At the r²SCAN level, ordered Hf₀.₅Zr₀.₅O₂ (space group I4̄m2) (applied [110]–[001] shear of +3%) shows a lowest q = 0 optical phonon frequency ν_opt (minus sign if imaginary) of 131.2 1/cm, an ε∞ (isotropic average) of 3.999 and a n_avg (long-wavelength limit, mean over directions) of 2.000.

At the r²SCAN level, NiCrF5 (space group C2/c) shows a magnetization M of 0.71 μB/atom.

At the GGA-PBEsol level, β-sodium disulfide ((0001)-plane biaxial strain: +2%) shows a mean atomic volume of 22.4 Å³/atom. Experimentally, unstrained NaS (R-3m) has a volume of 26.23 Å³/atom (diffraction).

According to GGA-PBEsol, CuNb (space group Cmcm) has a density of states within about 0.2 eV of the Fermi energy of 0.789 states/eV per atom.